DFT results

- NaLiSc2S4 (space group P3m1), (0001) plane strained biaxially by -1.5%: PET-OMAD-S (machine-learned potential) energy relative to the unstrained cell 3.774 meV/atom, mean in-plane stress, positive in tension -2.188 GPa
- Sr4Ni5Pd3Sn2Ge6 (space group Fmm2): MACE-MPA-0 (machine-learned potential) formation energy -0.54 eV/atom
- A15 Ti3Ir, +2% axial strain along [001] at fixed cross-section: DFT (LDA) calculated band gap 0.00 eV [experiment: unstrained Ti3Ir (A15, Pm-3n): band gap = 0 eV (a metal, no gap)]
- wolframite-type magnesium tungsten oxide, (001) plane strained biaxially by -0.5%: WC calculated band gap 3.43 eV [experiment: unstrained MgWO4 (P2/c): band gap = 4.95 eV (77 K, excitation threshold of thermally stimulated luminescence)]
- Pt3Ir2CuAl6 (space group Cmmm): DFT-r2SCAN formation energy -0.90 eV/atom
- corundum-type Mg4Ta2O9: DFT-r2SCAN calculated band gap 4.79 eV
- BeCd3S2Se2 (space group R3m): DFT-HSE06 calculated band gap 1.88 eV
- ScInAl2O6 (space group P-3m1): SevenNet-l3i5+D3(BJ) (machine-learned potential) lowest optical phonon at the zone centre (negative if imaginary) 110.0 cm⁻¹
- PuRu2Si2 (space group Fmmm), +3.6% biaxial strain in (001), no Poisson relaxation: PBEsol+SOC (remark: not the ground state) density of states within about 0.4 eV of the Fermi level 1.488 states/eV per atom, largest spin moment on one atom 4.489 μB, largest orbital moment on one atom, in size 2.824 μB
- NaMgAsO4 (space group I-4): DFT-r2SCAN volume 15.1 Å³/atom
- Ba4Zn2PNAs2 (space group Pm), (001) plane strained biaxially by -1%: DFT-PBEsol volume 27.5 Å³/atom
- HfZr2S3Se3 (space group R3): r2SCAN+D3(BJ) electron effective mass 0.61 m_e
- Hf2Ti2IrCu (space group P4/mmm): DFT-HSE06 formation energy -0.45 eV/atom
- PtTl2F6 (space group P-3m1), +3% uniaxial strain along [1-100]: N12 reflectance at 589 nm 14.64 %, refractive index at 589 nm 2.239, extinction coefficient at 589 nm 0.003, refractive index at 193 nm 2.493, extinction coefficient at 193 nm 1.815
- BaCaBi (space group P4/nmm): DFT-r2SCAN formation energy -0.90 eV/atom
- CaCrRh2 (space group P4/mmm): DFT-PBEsol formation energy -0.05 eV/atom